Simulation summary

r2SCAN+rVV10 run on magnetite (Fe3O4) (space group Fd-3m), +3% uniaxial strain along [001] finished: DOS within ~0.4 eV of E_F = 0.476 states/eV per atom, spin polarization P close to the Fermi level = -99.86 %, maximum local spin moment = 3.956 μ_B, strain-induced change in total energy = 4.174 meV per atom, uniaxial stress (tension positive) = 4.320 GPa; vs measured: unstrained Fe3O4 (Fd-3m): ordered moment 4 μB (powder, for Fe, 298 K, A (tetrahedral) site, room temperature uncertain)
PET-OMat-S (machine-learned potential) run on CuRu7 (space group No. 225) finished: Hill shear modulus = 141.2 GPa, modulus of elasticity (Hill average) = 360.6 GPa, elastic stiffness coefficient c11 = 407.3 GPa, elastic stiffness coefficient c12 = 201.1 GPa, elastic stiffness coefficient c44 = 174.2 GPa, ν_H = 0.277
OFR2 run on AlMo2Ti3 (space group No. 123) finished: DOS within ~0.2 eV of E_F = 0.981 states/eV per atom
TASK run on Cd3Be2Te5 (space group No. 119) finished: calculated band gap = 2.59 eV
DD-r2SCANH run on TaLaSr2O6 (space group No. 12), on the lattice of Ba2LaTaO6 finished: calculated minimum direct band gap = 6.297 eV
DFT-PBEsol run on GdSbO4 (space group No. 13) (remark: doubtful) finished: directionally averaged hole effective mass (harmonic mean) = 1.707 mₑ
DFT-r2SCAN run on SnCsO6I (space group No. 149) (remark: without LO-TO splitting) finished: maximum zone-center phonon frequency (no LO-TO splitting) = 682 cm⁻¹
rev-vdW-DF2 run on Ag2Bi2O2SSe (space group P4mm) finished: directionally averaged hole effective mass (harmonic mean) = 0.427 mₑ
DFT-r2SCAN run on Sn3C2Ge (space group Imm2) finished: formation energy from the elements = 0.64 eV atom⁻¹
DFT-HSE06 run on K4OBrI (space group No. 107) finished: calculated minimum direct band gap = 2.344 eV
DFT-r2SCAN run on Sc4Bi3SbSe4 (space group I4mm) finished: DOS within ~0.4 eV of E_F = 0.471 states/eV per atom, max. Γ phonon freq. (computed cell) = 231.3 cm⁻¹, formation energy referenced to the P4/nmm phases of ScSbSe and ScBiSe = 2.240 meV per atom
DFT-HSE06 run on PdTl2F3Br (space group No. 38) finished: max. Γ phonon freq. (computed cell) = 498.9 cm⁻¹
OFR2 run on perovskite KMgF3 (space group Pm-3m), +1.12% shear strain between [001] and [110] finished: calculated minimum direct band gap = 7.772 eV
DFT-HSE06 run on AlHf2TaB8 (space group No. 191), on the lattice of TaNb2AlB8 finished: calculated band gap = 0.00 eV
DFT (LDA) run on AuWHf2 (space group No. 123) finished: bulk elastic modulus = 185 GPa
DFT-PBEsol run on Ru3GeSi2 (space group No. 123) finished: basal-plane ρλ = 15.34 10⁻¹⁶ Ω m², ρλ product along [001] = 16.96 10⁻¹⁶ Ω m², ν_H = 0.324, v_L (polycrystal) = 6.542 km/s, transverse acoustic velocity v_T in polycrystalline form = 3.340 km/s, Debye temperature from elastic wave velocities = 477.4 K
r2SCAN+D3(BJ) run on chalcopyrite MgSiP2 (space group No. 122), +1% uniaxial strain along [110] finished: calculated band gap = 1.57 eV; vs measured: unstrained MgSiP2 (chalcopyrite, I-42d): band gap 2.34 eV (UV-vis-NIR transmittance)
GAM run on Ag3Sc2 (space group No. 139) finished: DOS within ~0.2 eV of E_F = 0.891 states/eV per atom
optB88-vdW run on AgCuSrGeS3Se (space group No. 1), at 8 GPa finished: calculated minimum direct band gap = 0.710 eV
PET-OMAD-S (machine-learned potential) run on LaAsO4 (space group No. 141) finished: direction-averaged lattice contribution to the thermal conductivity at 300 K = 3.717 W m-1 K-1, lattice thermal conductivity κ_⊥ (normal to c) at 300 K = 2.938 W m-1 K-1, c-axis lattice thermal conductivity at 300 K = 5.277 W m-1 K-1, average lattice thermal conductivity of the isotopically pure crystal at 300 K = 3.722 W m-1 K-1
HSE12s run on ZnPtHfMg (space group No. 216), -1.5% biaxial strain in the (001) plane finished: minimum optical phonon frequency ω_min at the Γ point (imaginary modes negative) = 94.68 cm⁻¹
BLYP run on NiCu2O2 (space group No. 164) finished: DOS within ~0.2 eV of E_F = 0.499 states/eV per atom, spin polarization P close to the Fermi level = 66.81 %, maximum local spin moment = 0.753 μ_B
DFT-HSE06 run on GaIn3AsSb3 (space group No. 6) finished: calculated band gap = 0.00 eV
r2SCAN+D3(BJ)-ATM run on SrTeSO6 (space group No. 146) finished: mean atomic volume = 21.6 Å³/atom
rSCAN run on NaCaP (space group P4/nmm) finished: calculated band gap = 1.74 eV
DFT-PBEsol run on MgZnTl2F6 (space group Fm-3m) finished: electron band mass = 0.46 mₑ
DFT-PBEsol run on Fr2PIBr4 (space group No. 107) finished: transverse acoustic velocity v_T in polycrystalline form = 1.094 km/s, Debye temperature from elastic wave velocities = 105.7 K
DFT-r2SCAN run on NbLi3O4 (space group No. 139), +1.5% biaxial strain in the (110) plane finished: minimum optical phonon frequency ω_min at the Γ point (imaginary modes negative) = -171.6 cm⁻¹, mean electronic dielectric constant ε_∞ = 4.484, n_∞ (orientational average) = 2.118
PET-MAD-S 1.6+D3(BJ) (machine-learned potential) run on TaScO4 (space group No. 14) finished: bulk elastic modulus = 203 GPa
SCAN run on VMgKO4 (space group No. 63) finished: electron band mass = 4.96 mₑ
DFT-HSE06 run on 9R-BaRuO3 (space group R-3m), -1.2% uniaxial strain along [11-20] finished: calculated band gap = 0.00 eV
evGW@r2SCAN run on BiNa3S4 (space group No. 121), on the lattice of Ag3BiS4 finished: calculated band gap = 3.87 eV